tetragonal NbNi2Si2 (space group I4/mmm)
functional: hybrid DFT (HSE06)
calculated bandgap: 0.0 eV

tetragonal MgMnNi2N (space group P4/mmm)
functional: DFT-PBEsol
single-crystal elastic constant C13: 91.49 GPa
single-crystal elastic constant C33: 375.2 GPa
single-crystal elastic constant C44: 75.46 GPa
largest atomic spin magnetic moment: 1.833 μB
isotropic Poisson ratio (VRH): 0.281
aggregate compressional wave velocity VP: 6.686 km/s

PtAg2 (space group P2/m), (001) surface, 12.3 Å film
functional: hybrid DFT (HSE06)
density of states N(E) averaged over approximately EF ± 0.2 eV: 0.269 states/eV per atom

orthorhombic Hf7TiC2N2 (space group Pmm2)
functional: DFT-PBEsol
density of states N(E) averaged over approximately EF ± 0.4 eV: 0.511 states/eV per atom

trigonal ZrNbCAs (space group P-3m1), neutral vacant arsenic site (VAs), 32-atom supercell, elemental reference states
functional: hybrid DFT (HSE06)
remark: doubtful: it includes the strain energy of another functional's geometry
defect formation enthalpy ΔHf: 3.1 eV

Ca2AlF8 (space group C2/m)
functional: DFT-PBEsol
remark: without LO-TO splitting
highest phonon wavenumber at q = 0 (without LO–TO splitting): 604 cm^-1

AuSn3Sb (space group P21/c), (001) surface, 17.8 Å film
functional: DFT (LDA)
workfunction: 4.4 eV

rhombohedral HgGa4P4Se (space group R3m)
functional: DFT-PBEsol
E_f: -0.3 eV/atom

cubic Ti4FeRu3Al8 (space group P-43m)
functional: DFT (r2SCAN)
remark: doubtful
me*: 0.50 m₀

hexagonal BaCaS2 (space group P63/mmc), (11-20) surface plane, film 8.3 angstroms in thickness
functional: HISS
EA: 1.4 eV

tetragonal AgIn2AsSe2 (space group I-4m2), (100) surface plane, film 6.4 angstroms in thickness
functional: HISS+SOC
remark: doubtful: the run may have ended in a false, metastable or unconverged electronic or spin state
EA: 4.7 eV

tetragonal La2Ag3InAl4 (space group P-4m2), gold replacing silver (AuAg) (5-fold site), 1 out of 12
functional: DFT-PBEsol
substitutional energy: -1.1 eV

Sc2Ag2C (space group R-3m)
functional: PET-OMAD-S (machine-learned potential)
lowest zone-center optical phonon frequency (negative if imaginary): 64.17 cm^-1

orthorhombic SrCaGa2 (space group Amm2), (110) surface plane, film 9.1 angstroms in thickness
functional: HSE12
calculated bandgap: 0.0 eV

β-Cu2V2O7
functional: DFT (r2SCAN)
remark: not the ground state
mean atomic volume: 13 Å³/atom
experiment: volume = 13.30 Å³/atom (diffraction)

SiO2 (space group P6322), Au substituting for Si, 1 in 12
functional: evGW@r2SCAN
remark: doubtful
calculated largest spacing between adjacent energy levels near the Fermi level: 4.167 eV
experiment: undoped SiO2 (amorphous, fused silica): band gap = 8.9 eV

monoclinic La2Au2Cu3Pt (space group Cm)
functional: DFT-PBEsol
mean atomic volume: 19 Å³/atom

Sr4Sb2N, (100) slab, ≈10-Å-thick layer with the outermost Sb substituted by P, indices in the ordered crystal's lattice basis
functional: hybrid DFT (HSE06)
workfunction: 3.3 eV

monoclinic Nb2Cr3C2 (space group C2/m)
functional: PET-OMat-S (machine-learned potential)
mean atomic volume: 11 Å³/atom

Ca2ZrPbO6 (space group R3)
functional: HISS
calculated largest spacing between adjacent energy levels near the Fermi level: 4.874 eV
calculated electronic gap between occupied and empty levels: 4.874 eV

tetragonal ZnAl2SiAs4 (space group I-42m)
functional: rSCAN
E_f: -0.5 eV/atom

orthorhombic Mo12PtGe3 (space group Pmmm), tin replacing germanium (SnGe) (site 2 of 2), 1 out of 6
functional: PET-MAD-S 1.6 (machine-learned potential)
substitutional energy: 0.9 eV

cubic NbRhSb (space group F-43m)
functional: DFT (r2SCAN)
mean atomic volume: 20 Å³/atom

tetragonal Co2PtNiAl2 (space group P4mm)
functional: MACE-MPA-0 (machine-learned potential)
mean atomic volume: 12 Å³/atom